Calculated properties

Compound & Symmetry & Case & Functional & Remark & Result & experiment \\
\hline
iron monoxide & I-4m2 & at 1.5 GPa & DFT (LDA) & - & electronic DOS in a window of about ±0.4 eV centered on the Fermi energy 1.084 states/eV per atom; largest atomic spin magnetic moment 2.163 μB & FeO (Fm-3m): ordered moment = 4.03 μB (for Fe, for the composition Fe₀.₉₉O, at 8 K, by neutron diffraction, on a powder) \\
CdSnCuO3 & P4mm & - & PBE+D3(BJ) & doubtful & electronic DOS in a window of about ±0.4 eV centered on the Fermi energy 0.249 states/eV per atom & - \\
HfSn3O8 & C222 & - & DFT-PBEsol & doubtful & hole eff. mass (directional harmonic avg.) 3.059 m_0 & - \\
YSc2Ga2N5 & R3m & - & DFT-PBEsol & - & enthalpy of formation -1.22 eV/atom & - \\
PtPdAu2 & P2/m & - & EAM (force field) & - & V/N 15.8 Å³ per atom & - \\
Pt2GeSi & Pmc21 & +1% biaxial strain in the (001) plane & DFT-PBE & - & a-axis lattice constant 3.733 Å; cell parameter along the b axis 6.151 Å; c 5.686 Å; mass density 12.49 g/cm³; average nearest-neighbor distance 2.458 Å; shortest bond length from Pt to its first coordination sphere 2.410 Å & - \\
ZrTa6C7 & R-3m & +2% uniaxial strain along [0001] & DFT-PBE & - & electronic DOS in a window of about ±0.4 eV centered on the Fermi energy 0.297 states/eV per atom & - \\
Mn2RhCoGe2 & P-6m2 & - & DFT-r2SCAN & - & electronic DOS in a window of about ±0.2 eV centered on the Fermi energy 0.527 states/eV per atom; spin polarization ratio near the Fermi energy -19.52 %; largest atomic spin magnetic moment 3.505 μB & - \\
lanthanum scandium oxide & P3m1 & - & DFT-PBEsol & - & calculated smallest direct gap 3.766 eV & LaScO3 (Pnma): band gap = 6.0 eV (onset of optical conductivity) \\
MoCr2Si6 & C222 & +1% biaxial strain in the (010) plane & MACE-MPA-0+D3(BJ) (machine-learned potential) & - & V/N 12.4 Å³ per atom & - \\
HfZrSn2Se8 & - & sheet, +2.4% uniaxial strain in its plane, at right angles to a shortest lattice vector & DFT-PBEsol & - & wavenumber of the lowest-lying optical phonon at the Brillouin zone centre (negative if imaginary) 20.29 1/cm & - \\
TiS2 & P-3m1 & - & PBE+D3(BJ) & - & wavenumber of the lowest-lying optical phonon at the Brillouin zone centre (negative if imaginary) 165.3 1/cm & - \\
GaAl2P2Sb & Imm2 & - & HSE06@PBE & - & calculated bandgap 1.47 eV & - \\
SnSi4C3Ge2 & R3m & - & rev-vdW-DF2 & - & a-axis lattice constant 3.138 Å; c 52.52 Å; mass density 4.588 g/cm³; average nearest-neighbor distance 2.101 Å & - \\
Cd2AsI & R-3m & -1% biaxial strain in the (10-10) plane & PET-OMat-S (machine-learned potential) & - & V/N 27.8 Å³ per atom & - \\
Hg3Cd3STe5 & Pmmm & at 3 GPa & DFT-r2SCAN & - & maximum first-shell bond length around cadmium 3.077 Å; volume change -4.646 % & - \\